First-principles data

orthorhombic Au<sub>3</sub>CaY (space group Cmcm); DFT-r2SCAN; mean atomic volume: 23.2 Å3/atom
tetragonal CuGaGeTi (space group P4/nmm); DFT-r2SCAN; mean atomic volume: 14.8 Å3/atom
tetragonal IrO<sub>4</sub>Rh (space group I4<sub>1</sub>md); DFT-r2SCAN; mean atomic volume: 10.5 Å3/atom
monoclinic PS<sub>2</sub>Se<sub>3</sub>Y<sub>6</sub> (space group C2/m); DFT-r2SCAN; mean atomic volume: 22.9 Å3/atom
trigonal CdNp<sub>2</sub>O<sub>9</sub>Tl<sub>3</sub> (space group P-3m1); DFT-r2SCAN; mean atomic volume: 15.8 Å3/atom
Sr2AlSiP (space group P21/m); r2SCAN+rVV10; mean atomic volume: 28.2 Å3/atom
orthorhombic Ca<sub>2</sub>CdSb<sub>2</sub> (space group Cmc2<sub>1</sub>); r2SCAN+rVV10; mean atomic volume: 29.3 Å3/atom [lab value: Ca2CdSb2 (Pnma): volume = 29.25 Å³/atom (120 K, diffraction)]
orthorhombic O<sub>3</sub>Sb<sub>2</sub> (space group P2<sub>1</sub>2<sub>1</sub>2<sub>1</sub>); DFT-r2SCAN; mean atomic volume: 17.4 Å3/atom [lab value: O3Sb2 (Fd-3m): volume = 17.34 Å³/atom (diffraction)]
Ce2NbWN6 (space group P21/c); DFT-r2SCAN; mean atomic volume: 12.4 Å3/atom
orthorhombic BCrMn (space group Fddd); DFT-r2SCAN; mean atomic volume: 9.3 Å3/atom
hexagonal As<sub>3</sub>Rh<sub>6</sub>ScSi (space group P-6m2); DFT-r2SCAN; mean atomic volume: 14.9 Å3/atom
monoclinic C<sub>6</sub>H<sub>8</sub>Cl<sub>2</sub>O<sub>4</sub>Pb<sub>2</sub> (space group P2<sub>1</sub>/c); r2SCAN+rVV10; mean atomic volume: 11.2 Å3/atom [lab value: volume = 11.44 Å³/atom (296 K, diffraction)]
Cs2CuI3 (space group C2/c); r2SCAN+rVV10; mean atomic volume: 43.1 Å3/atom
tetragonal AsGeIr<sub>2</sub>Sr (space group I4mm); DFT-r2SCAN; mean atomic volume: 20.0 Å3/atom
orthorhombic ordered Ta<sub>0.25</sub>Nb<sub>0.75</sub>Mo<sub>2</sub> (space group Immm); DFT-r2SCAN; mean atomic volume: 16.4 Å3/atom
monoclinic Ag<sub>6</sub>Al<sub>5</sub>Ga (space group C2/m); DFT-r2SCAN; mean atomic volume: 16.5 Å3/atom
orthorhombic AlFePt<sub>2</sub> (space group Pmmn); DFT-r2SCAN; mean atomic volume: 14.2 Å3/atom
Ba8PtN2 (space group C2/m); r2SCAN+rVV10; mean atomic volume: 50.1 Å3/atom
ZrAsS (space group Immm); DFT-r2SCAN; mean atomic volume: 19.4 Å3/atom
tetragonal MgO<sub>10</sub>Si<sub>4</sub>Sn (space group P4/ncc); DFT-r2SCAN; mean atomic volume: 12.8 Å3/atom
tetragonal C<sub>4</sub>Fe<sub>4</sub>GdSr (space group P4/mmm); DFT-r2SCAN; mean atomic volume: 12.1 Å3/atom
hexagonal Ge<sub>2</sub>La<sub>6</sub>Ru (space group P-62m); DFT-r2SCAN; mean atomic volume: 28.5 Å3/atom
rhombohedral Au<sub>4</sub>Ir<sub>3</sub>La<sub>8</sub>Pt (space group R-3m); DFT-r2SCAN; mean atomic volume: 28.1 Å3/atom
orthorhombic Fe<sub>2</sub>Pd<sub>3</sub>Pt<sub>2</sub> (space group Cmmm); DFT-r2SCAN; mean atomic volume: 14.6 Å3/atom
orthorhombic Fe<sub>3</sub>Pd<sub>13</sub> (space group Amm2); DFT-r2SCAN; mean atomic volume: 14.6 Å3/atom
triclinic AlNi<sub>8</sub>Pt<sub>6</sub> (space group P-1); DFT-r2SCAN; mean atomic volume: 12.8 Å3/atom
rhombohedral Ag<sub>2</sub>AlCsF<sub>6</sub> (space group R-3); DFT-r2SCAN; mean atomic volume: 16.3 Å3/atom
monoclinic Ir<sub>2</sub>SiSr<sub>2</sub> (space group C2/c); DFT-r2SCAN; mean atomic volume: 22.3 Å3/atom
trigonal Cl<sub>6</sub>PbRbRh (space group P312); r2SCAN+rVV10; mean atomic volume: 31.0 Å3/atom
monoclinic CrMnSi<sub>2</sub> (space group P2<sub>1</sub>); DFT-r2SCAN; mean atomic volume: 11.9 Å3/atom
monoclinic BaCuSn (space group C2/m); DFT-r2SCAN; mean atomic volume: 29.9 Å3/atom
triclinic KNiPaS<sub>4</sub> (space group P-1); DFT-r2SCAN; mean atomic volume: 24.5 Å3/atom